formula, space group, system, expt., theory, computed direct band gap [eV]
Al2GaN2As (100), P2_1, 10.3 Å film, -, HSE06@PBE, 2.723
monoclinic Ga2O3 (100), -, 11.9 Å film, "bulk Ga2O3 (β, C2/m): smallest direct gap 4.9 eV (ARPES)", PBE0@PBE, 4.712
ordered W0.5Mo0.5O3, Pmc2_1, "2D sheet, 1 layer", -, HSE06@PBE, 3.707
BaHCl, -, "(100) slab, about 9 Å thick", -, PBE+D3, 3.614
ordered Sc0.75In0.25N, I4/mmm, -, -, DFT (r2SCAN), 1.105
BiSbSeTe2, R3m, "2D sheet, 1 layer", -, PBEsol+D3, 1.028
Cd2AsI, P3m1, "2D sheet, 1 layer", -, hybrid DFT (HSE06), 1.073
rock-salt NaF (001), Fm-3m, 11.6 Å film, bulk NaF (Fm-3m): band gap 11.5 eV (approximate value), HSE06@PBE, 7.756
Cd2ZnSe2Te (11-20), P3m1, 8.8 Å film, -, HSE06@PBE, 2.164
Ta2O5, Cmmm, "(010) surface, 13.1 Å film", "bulk Ta2O5 (Amm2): band gap 4.0 eV (powder, diffuse reflectance)", HSE06@PBE, 3.756
MgHgZnS3, P3m1, -, -, HSE06@PBE, 1.915
t-ZrO2 (100), -, 9.0 Å film, "ZrO2 (tetragonal, P42/nmc): smallest direct gap 5.87 eV (film, nanostructure, 5 nm layers in Al2O3 nanolaminate, Al2O3 absorption subtracted, optical transmission and reflection)", HSE06@PBE, 4.995